Calculated properties

compound & space group & system & functional & remark & calculated band gap [eV] & measured \\
\hline
NbRhSn & F-43m & - & r2SCAN & - & 0.88 & - \\
CsKPdSi2 & P-6m2 & - & PBEsol & - & 0.48 & - \\
RaSnF6 & R-3 & - & MVS & - & 6.74 & - \\
4H-silicon carbide & P63mc & - & HSE06 & - & 3.17 & band gap = 3.26 eV (4H, 300 K) \\
LaPtGe & I41md & - & HSE06 & - & 0.00 & band gap = 0 eV (a metal, no gap) \\
Pb3SnS2Se2 & Cmmm & at p = 2 GPa & HSE06 & - & 0.00 & - \\
LaYO3 (lanthanum yttrium oxide) & P-3m1 & at p = 7.5 GPa & revM06 & - & 7.26 & - \\
Li3PSe4 (lithium tetraselenophosphate) & Pmn21 & - & HSE06 & - & 2.93 & - \\
Zr2SSeTe2 & P3m1 & ε = +1.6% along [11-20], all other strain components zero & HSE06+D3(BJ) & - & 0.00 & - \\
γ-InSe & R3m & -2.4% uniaxial strain along [11-20], other dimensions held & HSE06+D3(BJ) & - & 1.34 & unstrained InSe (rhombohedral, R3m): band gap = 1.32 eV (indirect) \\
Rh4As4Te3S & Cm & constrained to the Rh4As4Se3S lattice & HISS & doubtful & 0.37 & - \\
BaRh2Cu & R-3m & - & PBEsol & - & 0.00 & - \\
HfZrS3Te & P3m1 & - & HSE06+D3(BJ) & - & 0.00 & - \\
MgV2O6 (magnesium metavanadate) & C2/m & - & DD-r²SCANH & doubtful: this method may have relaxed the cell to another structure than the given one & 5.28 & - \\
InAl2PAs2 & Imm2 & - & DSH & - & 2.29 & - \\
K3Mg2BiO6 & C2/m & - & HSE06 & - & 3.71 & - \\
HgS (mercury sulfide) & P42/mnm & - & HSE06 & - & 0.50 & HgS (α (trigonal)): band gap = 2.0 eV \\
Ba5Bi2OSe & P4/mmm & constrained to the Ba5Bi2OTe lattice & HSE06 & - & 1.07 & - \\
HfAuAl & F-43m & - & PBEsol0 & - & 1.65 & - \\
In3Al3As2N3Sb & Cm & - & HISS+SOC & - & 0.00 & - \\
Ba2AgAu4Sb3 & P-4m2 & - & HSE06 & - & 0.00 & - \\
LaAlO3 (lanthanum aluminate) & P21/m & - & SCAN & - & 4.77 & LaAlO3 (amorphous): band gap = 5.6 eV \\
InGa3P2Sb2 & R3m & - & HISS+SOC & doubtful: so small a gap may close between the k-points & 0.08 & - \\
ordered Si0.5Ge0.5 & Imm2 & at p = 1 GPa & LMBJ & - & 0.62 & Si0.5Ge0.5 (alloy, amorphous): optical gap = 1.45 eV (film, hydrogenated a-Si,Ge:H, about 50 at.% Ge, glow discharge, Tauc plot) \\